{"formula": "TiAlN2", "sg": "P-4m2", "xc": "DFT (PBE)", "density of states within about 0.2 eV of the Fermi level [states/eV per atom]": 0.591, "mean Fermi velocity [10⁵ m/s]": 2.941, "Drude plasma energy (mean over directions) [eV]": 3.724, "Drude plasma energy (in the basal plane) [eV]": 4.162, "Drude plasma energy (along c) [eV]": 2.638, "resistivity times mean free path, ρλ (mean over directions) [10⁻¹⁶ Ω m²]": 12.13}
{"formula": "ScPdSn", "sg": "F-43m", "xc": "r2SCAN meta-GGA", "formation energy [eV per atom]": -0.88}
{"formula": "WMoS4", "case": "sheet, +1.5% uniaxial strain along a shortest lattice vector", "xc": "DFT (PBE)", "electron effective mass [electron masses]": 0.38}
{"formula": "ordered Sn0.75Ge0.25O2", "sg": "Immm", "xc": "DFT (PBE)", "longest distance from Sn to its first shell of neighbours [Å]": 2.110}
{"formula": "CsPbClI2", "sg": "Pmmm", "case": "at 4 GPa", "xc": "HSE06 hybrid DFT", "theoretical band gap [eV]": 2.63}
{"formula": "WMo2N3", "sg": "P-3m1", "xc": "r2SCAN meta-GGA", "volume [Å³ per atom]": 10.0}
{"formula": "ordered Zr0.25Ti0.75O2", "sg": "C2/m", "xc": "DFT-LDA", "shortest distance from O to its first shell of neighbours [Å]": 1.921, "longest distance from O to its first shell of neighbours [Å]": 2.065}
{"formula": "ordered In0.5Ga0.5N", "sg": "Pmc21", "xc": "GFN1-xTB (tight binding)", "volume [Å³ per atom]": 14.9}
{"formula": "SrGeTeS6", "sg": "P-31c", "xc": "r2SCAN meta-GGA", "hole mass (harmonic mean over directions) [m_e]": 1.847, "energy relative to the P312 order [meV/atom]": 0.042}
{"formula": "ordered NaTa0.5Nb0.5O3", "sg": "P4/mmm", "case": "[100] axis strained uniaxially by -4.5%", "xc": "PET-OMat-S (machine-learned potential)", "volume [Å³ per atom]": 12.3}
{"formula": "fluorite-type CoSi2", "sg": "Fm-3m", "xc": "DFT-LDA", "remark": "without LO-TO splitting", "highest zone-center phonon [cm⁻¹]": 349}
{"formula": "MgRhGe3", "sg": "I4mm", "xc": "DFT (PBE)", "density of states within about 0.2 eV of the Fermi level [states/eV per atom]": 0.324}
{"formula": "LaBiAl2O6", "sg": "P42/mcm", "xc": "SevenNet-l3i5 (machine-learned potential)", "highest zone-centre vibration of the computed cell [cm⁻¹]": 727.0, "energy relative to the I-42m order [meV/atom]": 3.102}
{"formula": "TaInS2", "sg": "P-6m2", "case": "[1-100] axis strained uniaxially by +1.5%", "xc": "PET-OMAD-S (machine-learned potential)", "energy relative to the unstrained cell [meV/atom]": 1.657, "uniaxial stress, positive in tension [GPa]": 1.713}
{"formula": "ordered In0.5Ga0.5S0.5Se0.5", "sg": "P3m1", "case": "-3% (0001) biaxial strain", "xc": "PBE+D3(BJ)", "volume [Å³ per atom]": 24.2}
{"formula": "tetragonal perovskite BaTiO3", "case": "sheared by +5.4% between the [110] and [001] axes", "xc": "PBE0", "remark": "doubtful: the cells may differ in a second way, such as a distortion that only some of them made, so their differences needn't come from the stated change", "theoretical smallest direct gap [eV]": 4.722, "experiment": "unstrained BaTiO3 (P4mm): smallest direct gap 3.05 eV (298 K, optical absorption)"}
{"formula": "ordered Mg0.25Cd0.5Zn0.25Te", "sg": "I-4", "case": "+1% (001) biaxial strain", "xc": "PET-OMat-S (machine-learned potential)", "volume [Å³ per atom]": 34.3}
{"formula": "Pt2ZnAg", "sg": "P4/mmm", "xc": "DFT (PBE)", "lowest optical phonon at the zone centre (negative if imaginary) [cm⁻¹]": 87.98}
{"formula": "SrPbTi2O6", "sg": "Imm2", "case": "[001] axis strained uniaxially by -1.5%", "xc": "DFT (PBE)", "longest distance from Pb to its first shell of neighbours [Å]": 3.124, "mean transverse strain [%]": 0.205}
{"formula": "GaAl5P3As3", "sg": "P3m1", "xc": "DFT (PBEsol)", "volume [Å³ per atom]": 21.6}
{"formula": "InGaScAlS6", "sg": "R3", "xc": "r2SCAN meta-GGA", "theoretical smallest direct gap [eV]": 1.783}
{"formula": "NbS", "sg": "P-6m2", "xc": "WC", "volume [Å³ per atom]": 15.2, "experiment": "volume 15.55 Å³/atom (diffraction)"}
{"formula": "ScBiAl2O6", "sg": "R3", "xc": "mBJ", "hole mass (harmonic mean over directions) [m_e]": 1.797}
{"formula": "VPO5", "sg": "C2/m", "xc": "DFT (PBEsol)", "formation energy [eV per atom]": -2.32, "experiment": "VPO5 (phase not stated): formation enthalpy -1658.5 kJ/mol (298 K)"}
{"formula": "MgPbZnS3", "sg": "Imm2", "case": "at 4 GPa", "xc": "DFT (PBE)", "longest distance from Mg to its first shell of neighbours [Å]": 2.806, "change in volume [%]": -5.623}
{"formula": "thortveitite-type In2Ge2O7", "sg": "C2/m", "case": "at 7.5 GPa", "xc": "DFT (PBE)", "volume [Å³ per atom]": 12.8, "experiment": "In2Ge2O7 (C2/m) at ambient pressure: volume 12.73 Å³/atom (300 K, diffraction)"}
{"formula": "Zr2VWSe8", "case": "2D form", "xc": "DFT (PBEsol)", "remark": "not the ground state", "work function [eV]": 5.09}
{"formula": "ordered Cs0.5K0.5Cl0.5I0.5", "sg": "R3m", "xc": "DFT (PBE)", "volume [Å³ per atom]": 45.1}
{"formula": "beta-LiAg", "sg": "Pm-3m", "case": "[110] axis strained uniaxially by +2%", "xc": "vdW-DF-C09", "density of states within about 0.2 eV of the Fermi level [states/eV per atom]": 0.291, "energy relative to the unstrained cell [meV/atom]": 1.388, "uniaxial stress, positive in tension [GPa]": 1.069}
{"formula": "Cu7Al2Ga2", "sg": "P-6m2", "xc": "DFT (PBE)", "theoretical band gap [eV]": 0.00}
{"formula": "In2AlGaSe6", "sg": "R3", "xc": "MACE-MPA-0 (machine-learned potential)", "volume [Å³ per atom]": 24.2}
{"formula": "ScInN2", "sg": "P3m1", "xc": "DFT (PBEsol)", "bulk modulus [GPa]": 139}